compound & space group & system & measured & functional & remark & result \\
\hline
Sr2As2S5 & Pca21 & - & - & derived from HSE06, and from the study of doping limits (r2SCAN+rVV10, against HSE06's band edges) & - & Fermi energy range ΔE$_{F}$ between the two doping limits 1.69 eV \\
LuFe$_{6}$Sn$_{6}$ & P6/mmm, #191 & - & - & r2SCAN & - & formation enthalpy -0.06 eV atom⁻¹ \\
Sr6CdHf(BO3)6 & R-3 & (11-20) surface & - & r2SCAN & about 1.6 eV more on a face of like energy & electron affinity χ from a semilocal functional -0.45 eV; semilocal ionization energy 4.44 eV \\
Mg$_{2}$Ag$_{5}$Sn & P4/mmm, #123 & - & - & r2SCAN+rVV10 & - & formation enthalpy -0.11 eV atom⁻¹ \\
AgAsO$_{2}$ & C2, #5 & (0 0 1) surface plane & - & r2SCAN & - & IP 5.24 eV \\
Sr7Cu16NbO24 & P1 & - & - & r2SCAN+U & the magnetic order is undecided & total magnetic moment per atom 0.06 Bohr magnetons per atom \\
NaSrFeF$_{6}$ & P2$_{1}$2$_{1}$2$_{1}$, #19 & - & - & PBEsol & - & bulk modulus B$_{0}$ 43 GPa \\
W$_{2}$Mn$_{3}$Si & P6$_{3}$/mmc, #194 & - & - & r2SCAN & - & bulk modulus B$_{0}$ 253 GPa \\
CsCl-type LaZn & - & - & formation enthalpy = -59.99 kJ/mol (powder, 298 K, solution calorimetry in liquid tin) & r2SCAN & - & formation enthalpy -0.33 eV atom⁻¹ \\
Sr$_{2}$GaGeP & Cmc2$_{1}$, #36 & - & - & HSE06 & - & atomic volume 26.9 Å³ per atom \\
HfTeSe & P3m1, #156 & (0001) surface plane & - & r2SCAN+D4 & - & surface energy γ 0.12 J/m2 \\
Cs2SiS3 & C2/m & - & - & DD-RSH-CAM with spin-orbit coupling & - & calculated DD-RSH-CAM E$_{g}$(min. direct) − E$_{g}$(fundamental) 0.04 eV \\
ScZr$_{12}$In$_{3}$ & P4/mmm, #123 & - & - & r2SCAN & - & atomic volume 22.6 Å³ per atom \\
Mg2Cd3S5 & I-4m2 & - & - & r2SCAN+rVV10 & - & A({001})/A$_{total}$ from the Wulff construction 2.7 % \\
GaAl$_{2}$P$_{3}$ & Cc, #9 & - & - & a search for surface states (r2SCAN) & may differ on a face or cut of like energy & calculated band gap narrowing due to unoccupied surface states 0.52 eV; calculated energy by which filled surface states extend into the bandgap 0.00 eV; calculated combined extension of occupied and unoccupied surface states into the gap 0.52 eV \\
V$_{5}$C$_{2}$ & C2/c, #15 & P interstitial defect (P$_{i}$) & - & r2SCAN & - & ΔM$_{tot}$ of the cell on adding one P atom 0.00 μB \\